Simulation summary

Crystal  Space group  System  Method  Remark  Volume [Å^3/atom]  expt.
FePt₃  I4/mmm  +1.5% isotropic strain within the (001) plane  DFT-PBEsol  -  14.5  unstrained FePt3 (Pm-3m): volume = 14.42 Å³/atom (diffraction)
AsGa₂N  R3m  -  DFT (LDA)  -  16.4  -
CoCr₂Se₆Ti  R3  -  PET-OMat-S (machine-learned potential)  -  19.4  -
Al₂Sc  P6/mmm  -  TM  -  18.0  -
CCuMnSc₂  P4/mmm  -  DFT (LDA)  not the ground state; doubtful  14.0  -
rhombohedral CuLaO₃  -  +2% axial strain in the [112̄0] direction  DFT-PBEsol  -  11.3  unstrained CuLaO3 (R-3c): volume = 11.54 Å³/atom (diffraction)
AgIn₂Ni  P3m1  pressure: 8 GPa  DFT-r2SCAN  -  17.6  -
La₂OsRhSi₄  Amm2  -1% axial strain in the [100] direction  DFT-r2SCAN  -  19.0  -
ordered Ga₀.₆₂₅Al₀.₃₇₅Se₀.₆₂₅S₀.₃₇₅  P3m1  -  PET-OMat-S+D3(BJ) (machine-learned potential)  -  23.3  -
Mg4La4CdHg3In4  P-43m  -  GAM  -  27.6  -
gamma-GaSe  R3m  at 1.5 GPa  vdW-DF3-opt1  -  23.3  GaSe (P63/mmc) at ambient pressure: volume = 24.13 Å³/atom (diffraction)
HgTa₈  I4/mmm  +0.8% axial strain in the [110] direction  PET-MAD-S 1.6 (machine-learned potential)  -  18.3  -
AgCuGeTe₄Zn  I4̄  -  DFT-r2SCAN  -  28.8  -
Si2SnGe  C2/m  -  DFT-PBEsol  doubtful: a label or description may not fit the structure that was computed  26.3  -
La₂O₆SrTa  R3̄  -  DFT-r2SCAN  -  15.4  -
Ag₂GeMgTe₄  Ama2  -  DFT-PBEsol  -  31.1  -
C₄H₄O₂  P2₁  -  rVV10  -  9.9  volume = 10.63 Å³/atom (190 K, diffraction)
Bi₂CaMn₂  P3̄m1  -  N12  not the ground state; doubtful: it relaxed to a cell whose proportions differ from the given one's by over 8%  24.3  -
antiperovskite OSnSr₃  -  -3% isotropic strain within the (001) plane  DFT-r2SCAN  -  26.1  -
NbNi₄Ru₂Si₁₀W  C2  -  SevenNet-0 (machine-learned potential)  -  14.4  -
ordered TiBr₂.₅Cl₀.₅  Amm2  -  HSE06+D3(BJ)  -  26.2  -
K2NiF4-type dicalcium silicate  -  pressure: 4 GPa  DFT-HSE06  -  10.4  Ca2SiO4 (P21/c) at ambient pressure: volume = 12.32 Å³/atom (diffraction)
ordered Ga₀.₅Al₀.₅As₀.₁₂₅P₀.₁₂₅Sb₀.₇₅  Cm  pressure: 3 GPa  DFT-PBEsol  -  25.8  -
1T-vanadium disulfide  -  pressure: 4.5 GPa  rev-vdW-DF2  -  15.5  -